{"formula": "Ga₂Al₃N₃P₂", "sg": "R3m", "case": "pressurized to 2.5 GPa", "xc": "r2SCAN", "wavenumber of the lowest-lying optical phonon at the Brillouin zone centre (negative if imaginary) [cm^-1]": 69.77}
{"formula": "Mg₂LiInSe₄", "sg": "Cm", "xc": "WC", "volume per atom [Å^3/atom]": 26.4}
{"formula": "Ca6SnPbNF", "sg": "F-43m", "xc": "SevenNet-0 (machine-learned potential)", "volume per atom [Å^3/atom]": 24.2}
{"formula": "L12 NbCo3", "sg": "Pm-3m", "xc": "N12", "remark": "without LO-TO splitting", "top zone-centre optical mode [cm^-1]": 255}
{"formula": "Na2WO4", "sg": "I-42m", "xc": "PBEsol", "volume per atom [Å^3/atom]": 19.0, "lab value": "Na2WO4 (Fd-3m): volume 13.59 Å³/atom (298 K, diffraction)"}
{"formula": "Li₄HfS₄", "sg": "I-42m", "xc": "SevenNet-l3i5 (machine-learned potential)", "isotropic shear modulus μ (Hill approximation) [GPa]": 12.99, "Hill-averaged Young's modulus [GPa]": 33.11, "elastic stiffness constant C11 [GPa]": 56.62, "elastic stiffness constant C12 [GPa]": 15.37, "elastic stiffness constant C13 [GPa]": 15.79, "elastic stiffness constant C33 [GPa]": 26.84}
{"formula": "ordered MgHf₀.₅Zr₁.₅In₃", "sg": "I4mm", "xc": "optB86b-vdW", "remark": "doubtful: it includes the strain energy of another functional's geometry", "ΔEf [eV per atom]": -0.21}
{"formula": "Zr₄PtCu", "sg": "I422", "xc": "PBEsol", "volume per atom [Å^3/atom]": 19.0}
{"formula": "ordered MoS₀.₅SeTe₀.₅", "sg": "Pm", "case": "biaxially strained by -1% in the (001) plane", "xc": "rVV10", "volume per atom [Å^3/atom]": 21.7}
{"formula": "ordered In₀.₅Ga₀.₅P₀.₅As₀.₅", "sg": "Pmm2", "xc": "GFN1-xTB (tight binding)", "volume per atom [Å^3/atom]": 24.7}
{"formula": "Ba₄AsSe₂Cl", "sg": "P2/m", "xc": "LDA", "average electron effective mass [m0]": 0.34}
{"formula": "LiLu₂NbO₆", "sg": "R3", "xc": "SOGGA", "mean high-frequency relative permittivity": 4.394, "orientationally averaged refractive index in the long-wavelength limit": 2.096, "birefringence (ne − no)": -0.067}
{"formula": "KRbMgZn₂Se₄", "sg": "Cm", "xc": "SevenNet-l3i5 (machine-learned potential)", "polycrystalline transverse sound velocity [km/s]": 1.734, "Debye temperature from elastic wave velocities [K]": 192.3}
{"formula": "YInSe2", "sg": "R-3m", "xc": "SOGGA", "elastic stiffness constant C33 [GPa]": 84.58, "elastic stiffness constant C44 [GPa]": 31.51, "Voigt-Reuss-Hill Poisson ratio ν_VRH": 0.248, "speed of sound (longitudinal, polycrystalline) [km/s]": 3.722, "polycrystalline transverse sound velocity [km/s]": 2.154, "Debye temperature from elastic wave velocities [K]": 238.3}
{"formula": "NaAlO₂", "sg": "I-42d", "case": "using the NaGaO₂ cell parameters", "xc": "HSE06", "remark": "without LO-TO splitting", "top zone-centre optical mode [cm^-1]": 791}
{"formula": "K₂AgCuTe₂", "sg": "P-6m2", "xc": "r2SCAN", "remark": "without LO-TO splitting", "top zone-centre optical mode [cm^-1]": 170}
{"formula": "Fe₂Ga", "sg": "I4/mcm", "xc": "SevenNet-l3i5 (machine-learned potential)", "volume per atom [Å^3/atom]": 13.5}
{"formula": "Sc₃NiAl₄", "sg": "Im-3m", "xc": "WC", "remark": "doubtful: it includes the strain energy of another functional's geometry", "mixing energy relative to ScAl and NiAl in the Pm-3m structure [meV/atom]": 177.4}
{"formula": "Mg₃Pd₂CuGa₃", "sg": "P-62m", "xc": "PET-OMat-S (machine-learned potential)", "remark": "without LO-TO splitting", "top zone-centre optical mode [cm^-1]": 264}
{"formula": "CaSnS2", "sg": "P4/mmm", "case": "-3% biaxial strain in the (001) plane", "xc": "B3LYP", "volume per atom [Å^3/atom]": 23.9}
{"formula": "ZnO", "sg": "P6₃mc", "case": "biaxially strained by +0.5% in the (11-20) plane", "xc": "r2SCAN0", "calculated energy gap [eV]": 3.45, "lab value": "unstrained ZnO (hexagonal): band gap 3.2 eV (300 K, direct)"}
{"formula": "TaZrCrRu", "sg": "P4mm", "case": "using the TaNbCrRu cell parameters", "xc": "r2SCAN", "density of states N(E) averaged over approximately EF ± 0.2 eV [states/eV per atom]": 0.506, "average electron speed at the Fermi level [10⁵ m/s]": 5.073, "DOS spin polarization near EF [%]": -50.01, "maximum local spin moment [μ_B]": 1.040}
{"formula": "SrMgAsO₄F", "sg": "C2/c", "xc": "PBEsol", "volume per atom [Å^3/atom]": 12.9}
{"formula": "Ta", "sg": "Im-3m", "case": "shear strain of +2.25% between the [110] and [001] directions", "xc": "r2SCAN", "total EPC strength λ": 1.033, "mean free path of electrons at 300 K [nm]": 3.320, "lab value": "unstrained Ta (Im-3m): electron–phonon coupling constant 0.69 (tunnelling)"}